First-principles data

* HgBe<sub>3</sub>I<sub>4</sub>Br<sub>4</sub> (space group Cc): r²SCAN B<sub>0</sub> 1 GPa
* ordered Mg<sub>0.25</sub>Cd<sub>0.75</sub>Te (space group P-43m): r2SCAN+rVV10 average volume per atom 34 Å3/atom
* rutile SnO2 (space group P42/mnm): r²SCAN average volume per atom 12 Å3/atom; vs measured: volume 11.92 Å³/atom (diffraction)
* Ta<sub>2</sub>Os<sub>3</sub>IrZn<sub>2</sub> (space group P4/mmm): r²SCAN average volume per atom 15 Å3/atom
* PtVO<sub>4</sub> (space group C2/m): r2SCAN+U average volume per atom 13 Å3/atom
* Mg<sub>2</sub>ZrAlB<sub>8</sub> (space group P6/mmm), spin-orbit: if heavy: r²SCAN lowest principal value of ρ<sub>e</sub>-ph at 300 K from r2SCAN with any correction for spin-orbit interaction 5.69 micro-ohm cm, resistivity along the most resistive direction divided by that along the least resistive (r²SCAN, any spin-orbit correction included) 4.16, phonon-limited resistivity at 77 K from the Ziman formula (r2SCAN, including any spin-orbit correction) 0.23 micro-ohm cm, d ln ρ<sub>e</sub>-ph/dT at T = 300 K (r2SCAN, SOC-corrected where applicable) 0.602 % per K, τ<sub>Drude</sub> (300 K, r2SCAN, SOC-corrected where applicable) 27.4 fs, ħω_p (r2SCAN, incl. any SOC correction) 4.84 eV
* Zr3TiO8 (space group I-42m): r2SCAN+rVV10 ΔE<sub>f</sub> -3.7 eV atom⁻¹
* Sr<sub>6</sub>Sn<sub>2</sub>NF (space group Fm-3m): r²SCAN total magnetic moment per atom 0.0 μ_B/atom
* LiTi<sub>3</sub>N<sub>4</sub> (space group Pm-3m): r²SCAN average volume per atom 9 Å3/atom
* In<sub>4</sub>Bi<sub>3</sub>(611) surface (space group I-43d): r²SCAN E<sub>surf</sub> 0.3 J m⁻²
* MnOs<sub>3</sub> (space group P6<sub>3</sub>/mmc): r²SCAN crystal density 19.13 g/cm^3, energy above the convex hull of competing phases 91 meV/atom, atomization energy per atom 6.86 eV atom⁻¹, electronic density of states at the Fermi level N(E<sub>F</sub>) 0.95 per eV per atom
* HfMnB<sub>4</sub> (space group Cmmm): r²SCAN total magnetic moment per atom 0.0 μ_B/atom
* spinel magnesium cobaltite: r²SCAN electronic part of the relative permittivity at the r²SCAN level 5.94
* Fe<sub>8</sub>Co<sub>3</sub>Au(001) surface (space group P4/mmm): r²SCAN E<sub>surf</sub> 2.1 J m⁻²
* Ge1 I1 P1 Sn4 (space group Fdd2), (010) face: r²SCAN E<sub>surf</sub> 0.4 J m⁻²
* Mg<sub>2</sub>ZnGa<sub>4</sub> (space group I4/mmm): r2SCAN, from the optical spectrum intraband plasma frequency 5.42 eV
* LiMgCuGa (space group P6<sub>3</sub>mc): r²SCAN total magnetic moment per atom 0.0 μ_B/atom
* ScIr<sub>3</sub>B (space group Pm-3m): r²SCAN calculated bandgap 0.0 eV
* Cu<sub>2</sub>HgGeTeS<sub>3</sub> (space group Cm): r2SCAN+rVV10 modulus of rigidity (G) 25 GPa, elastic modulus 68 GPa
* L12 LaPb3 (space group Pm-3m): r²SCAN ΔE<sub>f</sub> -0.5 eV atom⁻¹; vs measured: formation enthalpy -229.3 kJ/mol (300 K, direct isoperibol calorimetry)
* SrPbSe<sub>2</sub> (space group I4<sub>1</sub>/amd): r2SCAN+rVV10 ΔE<sub>f</sub> -1.5 eV atom⁻¹
* Cr<sub>3</sub>CoBe<sub>3</sub>B<sub>2</sub> (space group P-62m): GGA-PBEsol modulus of rigidity (G) 129 GPa, elastic modulus 328 GPa
* YScTi2B8 (space group P6/mmm): r²SCAN crystal density 4.51 g/cm^3, energy above the convex hull of competing phases 18 meV/atom, atomization energy per atom 6.49 eV atom⁻¹, electronic density of states at the Fermi level N(E<sub>F</sub>) 0.23 per eV per atom
* ordered Cd<sub>0.5</sub>Zn<sub>0.5</sub>P<sub>2</sub> (space group P4<sub>1</sub>): HSEsol high-frequency dielectric constant ε<sub>∞</sub> 8.44, lowest optical phonon frequency at Γ 48 cm^-1, highest optical phonon frequency for q → 0 including the nonanalytic term 495 cm^-1